[HSE] Y2C3N6 (space group C2/m), -4.5% biaxial strain in the (001) plane: volume = 11.8 Å³/atom
[GGA-PBEsol] NiPtMoTa (space group #47): volume = 14.4 Å³/atom
[GGA-PBEsol] AgCs5I4 (space group #139): volume = 55.1 Å³/atom
[EAM (force field)] CuMoTi2 (space group #225): volume = 15.9 Å³/atom
[TASK] LiC2N2Br (space group #12) (remark: doubtful): hole mass (harmonic mean over directions) = 1.874 m_e
[GGA-PBEsol] NiCo3Rh2Ti2 (space group #69), +2.4% uniaxial strain along [001] (remark: without LO-TO splitting): highest zone-center phonon = 288 cm-1
[WC] CuMoNbTi (space group #216): density of states within about 0.2 eV of the Fermi level = 1.006 states/eV per atom, mean Fermi velocity = 3.369 10⁵ m/s
[PET-OMAD-S (machine-learned potential)] SrAg2S2 (space group I41/amd) (remark: without LO-TO splitting): highest zone-center phonon = 342 cm-1
[r2SCAN0] Cs2Ni2CoS4 (space group Fmmm): magnetic moment = 0.11 μB/atom
[r²SCAN] Rh2Y2Mg (space group #71), at 1.5 GPa: density of states within about 0.2 eV of the Fermi level = 0.498 states/eV per atom
[GGA-PBEsol] SnHgSeTe (space group #156), on the lattice of HgZnSeTe: mean distance to the nearest neighbour = 2.662 Å, mean distance from the Sn site to its 4 nearest neighbours = 2.831 Å
[r²SCAN] Sc2Ru3Ga (space group Cmmm): electron-phonon coupling constant λ = 0.465, electrons' mean free path at 300 K = 6.042 nm
[GFN1-xTB (tight binding)] 4H-Ag, +2% biaxial strain in the (0001) plane: volume = 19.2 Å³/atom [lab value: unstrained Ag (P63/mmc): volume 18.04 Å³/atom (diffraction)]
[r²SCAN] Ta2Si (space group #140), +2.4% uniaxial strain along [100], other dimensions held: lowest optical phonon at the zone centre (negative if imaginary) = 110.9 cm⁻¹
[HSE] Be4GeSn (space group R-3m): density of states within about 0.2 eV of the Fermi level = 0.111 states/eV per atom
[LDA] β-Fe2Ge: magnetic moment = 1.04 μB/atom
[GGA-PBEsol] CaGeN (space group #129), +2% uniaxial strain along [001] (remark: without LO-TO splitting): highest zone-center phonon = 698 cm-1
[GGA-PBEsol] AlLuSi2 (space group #164) (remark: doubtful): density of states within about 0.2 eV of the Fermi level = 0.269 states/eV per atom
[HSEsol] NiBa3O4 (space group #167), -1.2% uniaxial strain along [11-20]: largest spin moment on one atom = 1.476 μB, energy relative to the unstrained cell = 0.928 meV/atom, uniaxial stress, positive in tension = -1.428 GPa
[HSE] PtPdTi6 (space group #200), +1.5% biaxial strain in the (110) plane (remark: without LO-TO splitting): highest zone-center phonon = 301 cm-1
[MS-B86bl] Bi3SbS3Te3 (space group #6): calculated smallest direct gap = 0.550 eV
[GGA-PBEsol] AlGa2In3As6 (space group #21) (remark: without LO-TO splitting): highest zone-center phonon = 338 cm-1
[PET-OMat-S (machine-learned potential)] ordered Sn0.125Si0.875 (space group #8), +1.6% biaxial strain in the (001) plane, other dimensions held: lowest optical phonon at the zone centre (negative if imaginary) = 76.40 cm⁻¹
[EAM (force field)] FeTi4 (space group #87): volume = 16.2 Å³/atom